First-principles data

r²SCAN predicts that SrPtZn (P63/mmc) (on the lattice of BaPtZn) has a direction-averaged Drude plasma frequency of 4.965 eV, a basal-plane Drude plasma energy ħω_p of 5.376 eV, an ωp ∥ c of 4.018 eV, an orientationally averaged ρλ figure of merit of 17.02 10⁻¹⁶ Ω m², a resistivity–mean free path product in the basal plane of 14.96 10⁻¹⁶ Ω m² and a c-axis resistivity scaling figure of merit (ρ0λ) of 23.50 10⁻¹⁶ Ω m².
PET-MAD-S 1.6 (machine-learned potential) predicts that InAl5AsSb5 (#156) (+1.5% biaxial strain in the (11-20) plane) (remark: without LO-TO splitting) has a highest phonon wavenumber at q = 0 (without LO–TO splitting) of 345 cm⁻¹.
HSE06@PBE gives lithium zinc nitride (#216) a calculated smallest direct gap of 1.923 eV. Measurements on LiZnN (F-43m) find a band gap of 1.91 eV (at an unstated temperature).
GFN1-xTB (tight binding) predicts that In3AlP4 (R3m) has an atomic volume of 25.1 A^3/atom.
PBEsol+D3(BJ) predicts that Ga4TeSeS2 (#8) has a calculated bandgap of 0.77 eV.
r²SCAN gives CaYSi2 (#38) an electron-phonon resistivity at 300 K of 38.8 μΩ-cm.
GGA-PBEsol gives Cd5Zn (#187) an atomic volume of 19.8 A^3/atom.
PET-OMat-S (machine-learned potential) gives SrMgLa2 (#25) an atomic volume of 36.9 A^3/atom.
GGA-PBEsol gives La3O4I (#123) an enthalpy of formation of -3.27 eV per atom.
AM05 gives NaRuF6 (#148) a frequency of the lowest Γ-point optical mode (negative values denote imaginary frequencies) of 79.20 cm⁻¹.
HSE gives Rh3Pd3Zn3InGa2 (Cmm2) (at 8 GPa) a calculated bandgap of 0.00 eV.
AM05 gives Mo3WN4 (#187) (-1.6% uniaxial strain along [11-20]) an average DOS within approximately ±0.2 eV of the Fermi level of 0.507 states/eV per atom.
r²SCAN gives IrPt4 (#87) (-2% uniaxial strain along [110]) a lattice constant c of 3.951 angstrom, a ρ_calc of 21.57 g/cc, an average distance from each atom to its closest neighbor of 2.719 angstrom, a min. Pt–1NN distance of 2.717 angstrom, a maximum distance from Pt to its first-shell neighbors of 2.809 angstrom and an average strain perpendicular to the loading direction of 0.752 %.
rSCAN gives In3NAs2 (#44) a calculated bandgap of 0.00 eV.
PET-OMat-S (machine-learned potential) gives Al5As4Sb (#82) a compression modulus of 63 GPa.
r²SCAN gives PbSnO3 (R-3) (at 3 GPa) a static dielectric constant ε0 of 11.7. As measured, PbSnO3 (phase not stated) at ambient pressure has a static permittivity of 12 (ceramic, 293 K, at 1 MHz).
MS0 gives beryllium monoxide (#136) an atomic volume of 7.1 A^3/atom. When BeO (P42/mnm) is measured, the volume is 6.97 Å³/atom (diffraction).
r²SCAN gives ScIn2GaN4 (#12) (+3% biaxial strain in the (010) plane, other dimensions held) (remark: without LO-TO splitting) a highest phonon wavenumber at q = 0 (without LO–TO splitting) of 574 cm⁻¹.
r²SCAN predicts that ZrNbBi (#139) has a frequency of the lowest Γ-point optical mode (negative values denote imaginary frequencies) of 69.61 cm⁻¹.
revPBE0 predicts that magnesium boronitride (#123) has a calculated bandgap of 2.02 eV.
r²SCAN gives CuPd2In3 (#164) a ρ_calc of 10.00 g/cc, an average distance from each atom to its closest neighbor of 2.805 angstrom, a lattice constant a of 4.596 angstrom, a lattice constant c of 5.637 angstrom and an avg. NN distance at the Cu site (8 neighbors) of 2.811 angstrom.
PET-OMat-S (machine-learned potential) predicts that BaAg2Si2 (I4/mmm) (-1% biaxial strain in the (110) plane) has a strain energy Es of 1.454 meV atom⁻¹ and a mean in-plane stress σ∥ (positive = tensile) of -1.088 GPa.
GGA-PBEsol gives MgTiPdIn (#99) an average DOS within approximately ±0.2 eV of the Fermi level of 0.854 states/eV per atom, a G_VRH of 35.64 GPa, an E_VRH of 93.43 GPa, a C11 of 113.4 GPa, a C12 of 65.65 GPa and a C13 of 70.75 GPa.
optB88-vdW gives Pd5AuIn2 (#139) an enthalpy of formation of -0.41 eV per atom.
r²SCAN predicts that MgO (R3m) (on the lattice of ZnO) (remark: without LO-TO splitting) has a highest phonon wavenumber at q = 0 (without LO–TO splitting) of 677 cm⁻¹. When unstrained MgO (rocksalt, Fm-3m) is measured, the highest zone-centre phonon is 396 cm⁻¹ (single crystal, 300 K, infrared spectroscopic ellipsometry).
HISS gives BaCaBeSb2 (#36) (+1.6% biaxial strain in the (100) plane, other dimensions held) a calculated smallest direct gap of 1.120 eV, a strain energy Es of 4.243 meV atom⁻¹ and a mean in-plane stress σ∥ (positive = tensile) of 1.369 GPa.
r²SCAN gives ScCuOS (P4/nmm) a mh* (harmonic average over directions) of 0.851 m0.
OFR2 gives Rb2SnH6 (#164) a calculated smallest direct gap of 1.576 eV.
GGA-PBEsol gives Sr2CdH6 (#225) a mh* (harmonic average over directions) of 0.239 m0, a G_VRH of 31.22 GPa, an E_VRH of 75.55 GPa, a C11 of 82.57 GPa and a C12 of 23.88 GPa.
r²SCAN+rVV10 gives HfTiS2Se2 (#12) (remark: doubtful) a frequency of the lowest Γ-point optical mode (negative values denote imaginary frequencies) of -60.34 cm⁻¹.
r²SCANh predicts that RbLaSSe (#160) has a calculated smallest direct gap of 3.593 eV.
QSGW predicts that wurtzite aluminium arsenide has a calculated smallest direct gap of 2.965 eV. Experiment gives AlAs (F-43m) a smallest direct gap of 3.0 eV (300 K).